{"formula": "HfNiAu", "sg": "Pnma", "xc": "r2SCAN", "net spin moment [μB per atom]": 0.00}
{"formula": "GeIr2O6", "sg": "C2/m, #12", "case": "(001)-oriented surface", "xc": "r2SCAN+rVV10", "remark": "may be polar", "specific surface energy [J/m2]": 1.41}
{"formula": "Cs2Hf2O5", "sg": "C2/m", "xc": "r2SCAN", "bulk modulus K [GPa]": 61}
{"formula": "Ag4GaIr3S8O32", "sg": "P-1, #2", "xc": "r2SCANh", "formation energy [eV per atom]": -1.20}
{"formula": "InZnNd", "sg": "P6_3/mmc, #194", "xc": "r2SCAN", "elastic shear modulus [GPa]": 48, "Young's modulus [GPa]": 115}
{"formula": "orthorhombic TiYO3", "xc": "r2SCAN", "largest atomic magnetic moment [Bohr magnetons]": 0.65, "μ_0M [T]": 0.20, "min(E_non-FM) − E_FM [meV per magnetic atom]": 10, "expt.": "ordered moment 0.753 μB (for Ti, the component along the 7.6 Å axis, at 2 K, by neutron diffraction, on a powder), saturation moment per atom 0.168 μB (orthorhombic GdFeO3-type perovskite, single crystal, 5 K, SQUID magnetometry)"}
{"formula": "SrN2O6", "sg": "Pa-3, #205", "xc": "DD-r2SCANH with spin-orbit coupling", "computed bandgap energy [eV]": 8.90}
{"formula": "Ru2Si", "sg": "Pnma, #62", "case": "(010)-oriented surface", "xc": "r2SCAN", "WF [eV]": 4.81}
{"formula": "ZnPtY2", "sg": "P2_1/m, #11", "xc": "r2SCAN", "bulk modulus K [GPa]": 82}
{"formula": "Ta2HfC2", "sg": "Immm, #71", "xc": "PBEsol", "net spin moment [μB per atom]": 0.00}
{"formula": "NiHf2Si2", "sg": "C2/m, #12", "case": "(20-1)-oriented surface", "xc": "BEEF-vdW, on RPBE's structures", "ΔE_ads of O* (DFT, BEEF-vdW) [eV]": -1.83, "ΔE_ads of C* (DFT, BEEF-vdW) [eV]": 1.47, "difference in adsorption energies ΔE_ads(C) − ΔE_ads(O) at the BEEF-vdW level [eV]": 3.30}
{"formula": "Nb2Si", "sg": "I4/mcm, #140", "case": "(211)-oriented surface", "xc": "r2SCAN", "specific surface energy [J/m2]": 2.53}
{"formula": "BiNiO(AsO4)", "sg": "P-1", "case": "(10-1) surface", "xc": "r2SCAN+U+rVV10", "specific surface energy [J/m2]": 0.90}
{"formula": "Al2W3Si4", "sg": "C2, #5", "case": "(201)-oriented surface", "xc": "r2SCAN", "WF [eV]": 4.52}
{"formula": "NdCsO2", "sg": "P6_3/mmc, #194", "case": "(0001)-oriented surface, alt. termination", "xc": "r2SCAN", "remark": "may be polar", "specific surface energy [J/m2]": 1.56}
{"formula": "BiHg6Cs3", "sg": "R3m, #160", "xc": "r2SCAN+rVV10", "computed minimum direct band gap [eV]": 0.34, "computed band gap with SOC [eV]": 0.17}
{"formula": "Zn3HgTe4", "sg": "P-43m, #215", "xc": "r2SCAN with spin-orbit coupling", "spin-orbit split-off energy Δ_SO (r2SCAN) [eV]": 0.850, "valence-band-edge spin splitting calculated with r²SCAN [meV]": 0.000, "r2SCAN spin splitting at the conduction band minimum [meV]": 0.000, "linear-in-k spin-splitting parameter of the conduction band edge from r²SCAN [eV Å]": 0.00, "proportion of Rashba-type spin texture at the CB edge calculated with r²SCAN [%]": 0.00}
{"formula": "zinc blende GaAs", "xc": "HSE06", "computed bandgap energy [eV]": 1.45, "expt.": "band gap 1.4 eV (zincblende)"}
{"formula": "Cd8Hg3MgS12", "sg": "P1, #1", "xc": "HSEsol", "net spin moment [μB per atom]": 0.00}
{"formula": "Mn3TeO6", "sg": "R-3", "xc": "r2SCAN+U", "mean atomic volume [Å^3/atom]": 12.2, "expt.": "volume 12.11 Å³/atom (293 K, diffraction)"}
{"formula": "Sn2MoTh", "sg": "Pnma, #62", "xc": "r2SCAN+rVV10", "density [g/cm³]": 9.60, "formation energy with respect to competing phases [meV/atom]": 314, "atomization energy per atom [eV per atom]": 4.97, "total DOS at the Fermi energy [per eV per atom]": 0.78}
{"formula": "Bi2GeTe4", "sg": "R-3m, #166", "case": "(0001)-oriented surface", "xc": "the study of adsorption in HSE06 (starting from r2SCAN+rVV10's structures)", "H adsorption energy (HSE06) [eV]": 1.30}
{"formula": "V3SeCl7", "sg": "P63mc", "xc": "r2SCAN", "net spin moment [μB per atom]": 0.00}
{"formula": "Sn2Ba3", "sg": "P4/mbm, #127", "case": "(201)-oriented surface", "xc": "r2SCAN+rVV10", "specific surface energy [J/m2]": 0.57}
{"formula": "Rh14Ba5B10", "sg": "Fmmm, #69", "case": "(113)-oriented surface", "xc": "r2SCAN", "WF [eV]": 2.73}
{"formula": "Ti13Mg5O30", "sg": "Pm, #6", "xc": "r2SCAN", "bulk modulus K [GPa]": 180}
{"formula": "B11 AuTi", "sg": "P4/nmm, #129", "xc": "r2SCAN", "{001} Wulff area fraction [%]": 17.9}
{"formula": "GaHo2Si", "sg": "P2_1/m, #11", "xc": "r2SCAN", "minimum site-exchange energy of two unlike atoms [eV]": 0.07}
{"formula": "Al2Zn5S8", "sg": "I-4m2, #119", "xc": "an optimally tuned hybrid (PBE-based, with a spin-orbit correction)", "computed direct–fundamental bandgap difference (optimally tuned hybrid functional) [eV]": 0.00}
{"formula": "Au2C3S3", "sg": "C2/m", "case": "(11-1) surface", "xc": "r2SCAN", "specific surface energy [J/m2]": 0.16}
{"formula": "hexagonal InFeO3", "xc": "r2SCAN+U", "largest atomic magnetic moment [Bohr magnetons]": 3.84, "μ_0M [T]": 0.00, "min(E_non-FM) − E_FM [meV per magnetic atom]": -190}
{"formula": "TaTi35", "sg": "P-6m2, #187", "case": "spin polarisation off", "xc": "r2SCAN", "mean atomic volume [Å^3/atom]": 17.3}